Formula	Space group	System	Method	Remark	Result	measured
ordered Sn0.5Ge0.5Pb2	P-3m1	-	MS1	-	ΔEf 0.19 eV per atom	-
AgCr4MnSe8	F-43m	under biaxial strain of -2.4% in the (001) plane	GGA-PBEsol	-	near-Fermi-level density of states (DOS, window half-width ≈ 0.4 eV) 0.272 states/eV per atom; spin polarisation near the Fermi level 84.60 %; maximum local spin moment 3.971 μ_B; E_strain 6.456 meV atom⁻¹; avg. in-plane stress (+ = tension) -1.998 GPa	-
Cd2Pb3S3Se2	Imm2	keeping the Cd2Hg3S3Se2 lattice	r²SCAN	-	harmonic average of the effective mass of holes over crystal directions 1.316 m0	-
Sr4BaO5	I4/m	-	B1WC	-	calculated VBM–CBM gap 3.84 eV	-
Li2NbVS4	P-6m2	-	HSE	-	average electron effective mass 0.53 m0	-
Sb2S3	P2_1/m	-	rev-vdW-DF2	-	V/N 24.9 A^3/atom	Sb2S3 (Pnma): volume 24.30 Å³/atom (diffraction)
NbMoRu2Co2	Cm	-1.5% biaxial strain in the (001) plane	r²SCAN	-	near-Fermi-level density of states (DOS, window half-width ≈ 0.4 eV) 0.993 states/eV per atom	-
Zr2V2C3N	R-3m	-	SevenNet-l3i5 (machine-learned potential)	-	G_Hill 137.6 GPa; VRH Young's modulus 348.5 GPa; elastic stiffness constant C11 482.0 GPa; elastic stiffness constant C12 171.6 GPa; elastic stiffness constant C13 171.7 GPa; elastic stiffness constant C33 301.8 GPa	-
ordered Cs1.5Rb0.5KAs	P3m1	-	GGA-PBEsol	-	ΔEf -0.31 eV per atom	-
SrGa2	P6/mmm	under uniaxial strain of +3% in the [1-100] direction	r²SCAN	doubtful	E_strain 8.083 meV atom⁻¹	-
tetragonal BiOBr	P4/nmm	-	vdW-DF2	-	V/N 23.7 A^3/atom	volume 20.64 Å³/atom (diffraction)
BaCuSn2	Cmcm	-	DFT-LDA	doubtful: it includes the strain energy of another functional's geometry	ΔEf -0.51 eV per atom	-
AgHgInTe3	Cm	Cm order with 57% unlike pairs	PET-OMat-S (machine-learned potential)	-	ΔEf -0.24 eV per atom	-
Ga3BN2Sb2	Pm	-	r2SCAN+D3(BJ)	-	near-Fermi-level density of states (DOS, window half-width ≈ 0.2 eV) 0.226 states/eV per atom	-
Ti2Rh2CoCuAl2	P-4m2	-	DFT-LDA	without LO-TO splitting	highest phonon wavenumber at q = 0 (without LO–TO splitting) 363 cm^-1	-
PbS	R3m	-	r²SCAN	-	V/N 31.9 A^3/atom	PbS (Fm-3m): volume 25.91 Å³/atom (150 K, diffraction)